| compound | symmetry | case | experimental value | functional | remark | result |
|---|---|---|---|---|---|---|
| orthorhombic Ti$_{2}$NbVN$_{4}$ | Pmmm | biaxial ε$_{∥}$ = -3%, (001) plane | - | DFT-r2SCAN | - | lattice parameter a 2.911 angstrom; b 4.141 angstrom; c-axis length 6.176 angstrom; density ρ 6.592 g/cm³; average nearest-neighbor distance ⟨d$_{NN}$⟩ 2.067 angstrom; d$_{min}$(N–first shell) 2.062 angstrom |
| Si2CGe | P3m1 | - | - | optB86b-vdW | - | density of states within about 0.4 eV of the Fermi energy 0.228 states/eV per atom |
| PbAsO3 | Fm-3m | at 4 GPa | - | DFT-PBEsol | without LO-TO splitting | highest-frequency Γ mode without LO–TO splitting 618 cm-1 |
| CuZr2 | C2/m | -2.4% biaxial strain in the (010) plane | unstrained CuZr2 (I4/mmm): volume = 19.33 Å³/atom (diffraction) | DFT-PBEsol | - | volume 18.4 A^3/atom |